First-principles data

formula; symmetry; system; theory; remark; highest zone-center phonon [cm⁻¹]; measured
B2 TiZn; -; +1.6% biaxial strain in the (001) plane, other dimensions held; PET-MAD-S 1.6 (machine-learned potential); without LO-TO splitting; 214; -
monoclinic GeO8SiSn2; C2; -; MACE-MPA-0+D3(BJ) (machine-learned potential); without LO-TO splitting; 937; -
hexagonal sodium niobium sulfide NaNbS2; P63/mmc; -; revPBE; without LO-TO splitting; 400; -
monoclinic titanium tungsten carbide Ti5WC3; Cm; -; GFN1-xTB (tight binding); without LO-TO splitting; 646; -
rhombohedral HgSeTeZn; R3m; on the lattice of CdZnSeTe; DFT-LDA; without LO-TO splitting; 220; -
hexagonal AsB; P63/mmc; -; rev-vdW-DF2; without LO-TO splitting; 819; AsB (zinc blende, F-43m): highest zone-centre phonon = 698 cm⁻¹ (single crystal, 294 K, Raman spectroscopy)
orthorhombic GeO4Ti; Cmmm; -; PET-OMat-S (machine-learned potential); without LO-TO splitting; 772; -
NbMo; Pm-3m; on the lattice of WMo; MS2; without LO-TO splitting; 285; -
orthorhombic AlB3P3Sb; Amm2; -; PET-MAD-S 1.6 (machine-learned potential); without LO-TO splitting; 693; -
rhombohedral iron lanthanum bismuth oxide FeLa2BiO6; R-3; -; MACE-MPA-0 (machine-learned potential); without LO-TO splitting; 511; -
hexagonal MoS2Te2W; P-6m2; -; DFT-LDA; without LO-TO splitting; 404; -
CsCl-type AlNi; -; -; vdW-DF-cx; without LO-TO splitting; 300; -
cubic barium strontium niobium oxide BaSrNb2O6; Fm-3m; -; SevenNet-0 (machine-learned potential); without LO-TO splitting; 716; -
CaAu2ZrSe4; I-4m2; -; PET-OMAD-S (machine-learned potential); without LO-TO splitting; 288; -
hexagonal lanthanum germanide LaGe2; P6/mmm; -; DFT (r2SCAN); without LO-TO splitting; 183; -
rhombohedral barium hafnium nitride BaHfN2; R3m; +2.4% biaxial strain in the (0001) plane; DFT (PBEsol); without LO-TO splitting; 786; -
trigonal lanthanum scandium oxide LaScO3; P3m1; -; SevenNet-0 (machine-learned potential); without LO-TO splitting; 589; -
trigonal AgAuBrI; P3m1; -; PET-MAD-S 1.6+D3(BJ) (machine-learned potential); without LO-TO splitting; 151; -
orthorhombic ordered Sc0.5In0.5N; Pmn21; +1.6% uniaxial strain along [001]; DFT (r2SCAN); without LO-TO splitting; 626; -
rhombohedral As2CdCoSi2; R3m; -; SevenNet-l3i5 (machine-learned potential); without LO-TO splitting; 365; -
orthorhombic AsGaLuP; Pmm2; +1.6% biaxial strain in the (010) plane; DFT (PBEsol); without LO-TO splitting; 307; -
trigonal Cs5Ag3 intermetallic; P3m1; -; PET-OMat-S (machine-learned potential); without LO-TO splitting; 82; -
trigonal BLiS2; P3m1; +2% uniaxial strain along [0001], other dimensions held; DFT-LDA; without LO-TO splitting; 929; -
PtSSe; -; sheet; SevenNet-0 (machine-learned potential); without LO-TO splitting; 267; -